r2SCAN run on monoclinic Ti₇Fe₄Co₂ (space group C2/m) (remark: doubtful) finished: volume = 14.0 A^3/atom
GFN1-xTB (tight binding) run on rhombohedral Ge₂Si₃C₂ (space group R3m), at a pressure of 4.5 GPa finished: volume = 15.8 A^3/atom
r2SCAN run on tetragonal Fe₂TeS₆ (space group P4₂/mnm), at a pressure of 5 GPa finished: volume = 17.6 A^3/atom
SevenNet-0 (machine-learned potential) run on tetragonal Sc₂PtAl₄Sn₂ (space group I4/mmm) finished: volume = 20.1 A^3/atom
r2SCAN run on monoclinic Ti₂V₂C₃ (space group C2/m), -2.25% equibiaxial strain in (001) finished: volume = 10.5 A^3/atom
PBEsol run on CaNi2AlGa (space group I-4m2) finished: volume = 16.2 A^3/atom
HSE06 run on rhombohedral Ca₂AuO₂Cl (space group R3̄m) finished: volume = 19.1 A^3/atom
LDA run on Ir3Pt2Al5 (space group P4/mmm), +2% biaxial strain in the (001) plane finished: volume = 13.6 A^3/atom
r2SCAN run on rhombohedral CrHgO₂ (space group R3̄m), magnetic configuration: parallel finished: volume = 13.3 A^3/atom
PBEsol run on Pb2STe (space group C2/m) (remark: doubtful: it relaxed to a cell whose proportions differ from the given one's by over 8%) finished: volume = 29.3 A^3/atom
MACE-MPA-0 (machine-learned potential) run on Co2Ni3Cu2Al7 (space group Amm2), -3% biaxial strain in the (010) plane finished: volume = 11.7 A^3/atom
r2SCAN run on rhombohedral Mg₂LuWO₆ (space group R3) finished: volume = 11.3 A^3/atom
PET-OMat-S (machine-learned potential) run on hexagonal Zr₂FeN (space group P6₃/mmc) finished: volume = 15.0 A^3/atom
PBEsol+D3(BJ) run on rhombohedral Ca₂InSbO₆ (space group R3) finished: volume = 12.8 A^3/atom
r2SCAN+rVV10 run on orthorhombic RePd₅ (space group Cmmm) finished: volume = 14.6 A^3/atom
HSE06+D3 run on InSeCl7 (space group P1), at 3 GPa finished: volume = 25.1 A^3/atom
Buckingham (force field) run on anatase titania (space group I4₁/amd), +2% equibiaxial strain in (001) finished: volume = 11.6 A^3/atom [experiment: unstrained TiO2 (I41/amd): volume 11.36 Å³/atom (diffraction)]
MACE-MPA-0 (machine-learned potential) run on orthorhombic MoCo₅ (space group Cmmm) finished: volume = 11.4 A^3/atom
rev-vdW-DF2 run on trigonal HfZrTaSe₆ (space group P3m1), +1% equibiaxial strain in (0001) finished: volume = 24.2 A^3/atom
HSE06 run on tetragonal SiGe₄C₃ (space group I4̄2m), +3% equibiaxial strain in (100) finished: volume = 14.5 A^3/atom
rev-vdW-DF2 run on hexagonal ZrWN₂ (space group P6̄) finished: volume = 11.7 A^3/atom
PBEsol run on cubic Co₂FeSi (space group Fm3̄m), uniaxial [111] strain of +1.5% finished: volume = 10.7 A^3/atom
r2SCAN+rVV10 run on orthorhombic C₂H₆Br₅SeTa (space group Cmc2₁), +0.8% equibiaxial strain in (100) finished: volume = 19.8 A^3/atom
HSE06 run on monoclinic Sc₂CoSiGe (space group C2/m) finished: volume = 16.2 A^3/atom
MACE-MPA-0 (machine-learned potential) run on GdNiMg4Ge2 (space group R-3m) finished: volume = 22.2 A^3/atom
PBEsol run on orthorhombic Pt₃Ni₃Mg₂ (space group Pmmm) finished: volume = 13.4 A^3/atom
HSE06 run on Ag3AlGa2S6 (space group P31m), P31m order with 67% unlike pairs finished: volume = 18.7 A^3/atom
PBEsol run on Sr2WTiO6 (space group C2/m), -0.8% uniaxial strain along [100] finished: volume = 12.1 A^3/atom
MS1 run on tetragonal MoPt₅ (space group P4/mmm) finished: volume = 14.8 A^3/atom
CHGNet 0.3.0+D3(BJ) (machine-learned potential) run on C6H11NSe5 (space group P1), at 2 GPa finished: volume = 10.7 A^3/atom
MS1 run on tetragonal Rb₂AgBr₇ (space group I4/mmm) finished: volume = 37.8 A^3/atom
PET-OMat-S (machine-learned potential) run on monoclinic Ca₂RhZnO₆ (space group C2/m), at a pressure of 5 GPa finished: volume = 11.5 A^3/atom